Ba2MnNbS6 in R-3m was studied in r²SCAN, where its cell volume per atom equals 23 Å³ per atom.

Within r²SCAN, Cu1 Mg3 Sn2 Y3 in P-62m, #189 is found to have a cell volume per atom of 24 Å³ per atom.

Y4AgAl12 in Im-3m was studied in r²SCAN, where its cell volume per atom equals 19 Å³ per atom.

S8 Ti1 Tl1 V4 in C2/m, #12 was studied in r²SCAN, where its cell volume per atom equals 19 Å³ per atom.

Within r²SCAN+U, Fe2 O9 Sr3 V1 in P-3m1, #164 is found to have a cell volume per atom of 12 Å³ per atom.

Within r²SCAN+rVV10, KCrP2Se4S3 in C2 is found to have a cell volume per atom of 25 Å³ per atom.

Br5 Cd1 In1 Sn1 in C2/c, #15 was studied in r²SCAN+rVV10, where its cell volume per atom equals 35 Å³ per atom.

Within r²SCAN, Ca2 Cu1 Sn3 in Pmm2, #25 is found to have a cell volume per atom of 27 Å³ per atom.

Cd1 Eu1 Mg1 in P-62m, #189 was studied in r²SCAN, where its cell volume per atom equals 28 Å³ per atom.

Within r²SCAN, Au1 Ba2 Pd1 Sr6 in Fm-3m, #225 is found to have a cell volume per atom of 48 Å³ per atom.

B2 Co3 Tb1 in P6/mmm, #191 was studied in r²SCAN, where its cell volume per atom equals 11 Å³ per atom. In the lab, it shows a volume of 11.07 Å³/atom (diffraction).

Within r²SCAN+U, Li5 Mn2 Ni1 O8 in C2/m, #12 is found to have a cell volume per atom of 8 Å³ per atom.

Within r²SCAN+rVV10, Eu1 I6 Li1 Rb2 in Fm-3m, #225 is found to have a cell volume per atom of 42 Å³ per atom.

Co1 Pt9 Sn2 in P4/mmm, #123 was studied in r²SCAN, where its cell volume per atom equals 16 Å³ per atom.

Within r²SCAN, Ge1 Mn1 Ti1 in P-62m, #189 is found to have a cell volume per atom of 15 Å³ per atom.

Ni4 Pt3 in Immm, #71 was studied in r²SCAN, where its cell volume per atom equals 13 Å³ per atom.

Within r²SCAN, BaPdSnSi2 in I4mm is found to have a cell volume per atom of 23 Å³ per atom.

Ho1 Te2 Tl1 in R-3m, #166 was studied in r²SCAN+rVV10, where its cell volume per atom equals 34 Å³ per atom.

Al1 Pt3 Rh1 in Cmcm, #63 was studied in r²SCAN, where its cell volume per atom equals 15 Å³ per atom.

Al3 Ba8 in P-1, #2 was studied in r²SCAN, where its cell volume per atom equals 45 Å³ per atom.

Am1 Ba1 Ca1 O6 Sb1 in C2/c, #15 was studied in r²SCAN, where its cell volume per atom equals 15 Å³ per atom.

Within r²SCAN, Al1 Au2 Zr3 in Fd-3m, #227 is found to have a cell volume per atom of 20 Å³ per atom.

YMnCoP2 in I-4m2 was studied in r²SCAN, where its cell volume per atom equals 14 Å³ per atom.

Na4CuAuAs2 in C2/m was studied in r²SCAN, where its cell volume per atom equals 21 Å³ per atom.

Within r²SCAN, As2 Bi1 Cs3 O8 in P-3m1, #164 is found to have a cell volume per atom of 20 Å³ per atom.

Ru1 Sn2 Y3 in Pnma, #62 was studied in r²SCAN, where its cell volume per atom equals 26 Å³ per atom.

Within r²SCAN, Rh3Sb2Te2 in P21/c is found to have a cell volume per atom of 22 Å³ per atom.

Within r²SCAN, Cu1 In3 La2 in Pmm2, #25 is found to have a cell volume per atom of 27 Å³ per atom.

Sc5TaIr6 in Immm was studied in r²SCAN, where its cell volume per atom equals 17 Å³ per atom.

Within r²SCAN, Au6 Mg1 Sc5 in Immm, #71 is found to have a cell volume per atom of 19 Å³ per atom.

Within r²SCAN, Ti4Fe5Ga in P4/mmm is found to have a cell volume per atom of 13 Å³ per atom.

Within r²SCAN, Pd12 Pt3 Rh1 in P4/mmm, #123 is found to have a cell volume per atom of 15 Å³ per atom.